First-principles data

ordered CaSe0.75Te0.25 in Cm / MACE-MPA-0+D3(BJ) (machine-learned potential) / formation energy: -1.7 eV atom⁻¹
NiMo3 in Pm-3m / r2SCAN / formation energy: 0.1 eV atom⁻¹
ordered Si0.5Ge0.5 in P63/mmc / RPBE / formation energy: 0.4 eV atom⁻¹
MoTaTe4 in P-6m2 / rev-vdW-DF2 / formation energy: -0.3 eV atom⁻¹
Mg3PbS2Se2 in Cmmm / AM05 / formation energy: -1.1 eV atom⁻¹
Al2NP in R3m / PBE / formation energy: -0.7 eV atom⁻¹
CrMn2O4 in C2/c / PBEsol / formation energy: -1.8 eV atom⁻¹
In4Te2SeS in Pm / MACE-MPA-0+D3(BJ) (machine-learned potential) / formation energy: -0.4 eV atom⁻¹
Ir3AgPt in R3m / r2SCAN+rVV10 (remark: doubtful: it includes the strain energy of another functional's geometry) / formation energy: 0.2 eV atom⁻¹
InBP2 in P3m1 / LDA / formation energy: 0.1 eV atom⁻¹
Nb2EuRb2O7 in I4/mmm / PBE+U / formation energy: -2.9 eV atom⁻¹
Pd6GeSi2 in P-6 / LAK (remark: doubtful: it includes the strain energy of another functional's geometry) / formation energy: -0.5 eV atom⁻¹
CdBaSbF in P4/nmm / RPBE / formation energy: -1.8 eV atom⁻¹
TiSiC2 in P3m1 / PET-OMat-S (machine-learned potential) / formation energy: -0.1 eV atom⁻¹
CdAu2Pt4Li in Pmmm / PBEsol (remark: doubtful: it includes the strain energy of another functional's geometry) / formation energy: -0.1 eV atom⁻¹
PtMoK4F12 in R-3m / PBE / formation energy: -2.4 eV atom⁻¹
Ga3P2As in P3m1 / PBEsol+D3 / formation energy: -0.4 eV atom⁻¹
MoMnCa2O6 in R-3m / PBE+U / formation energy: -2.6 eV atom⁻¹
ZnNiN2Cl2 in Amm2 / LDA (remark: doubtful: it includes the strain energy of another functional's geometry) / formation energy: 0.1 eV atom⁻¹
Sn4Pd3Au in C2/m / PBEsol / formation energy: -0.5 eV atom⁻¹
TaNb4ZrN6 in P3m1 / PBE (remark: doubtful: it includes the strain energy of another functional's geometry) / formation energy: -1.1 eV atom⁻¹
TiN in P63/mmc / LDA (remark: doubtful: it includes the strain energy of another functional's geometry) / formation energy: -2.1 eV atom⁻¹ [experiment: TiN (Fm-3m): formation enthalpy -338.1 kJ/mol (298 K)]
SnTiW2S8 in P-6m2 / r2SCAN+rVV10 (remark: doubtful: it includes the strain energy of another functional's geometry) / formation energy: -0.8 eV atom⁻¹
ordered CdSe0.5Te0.5 in P-3m1 / PBE / formation energy: -0.4 eV atom⁻¹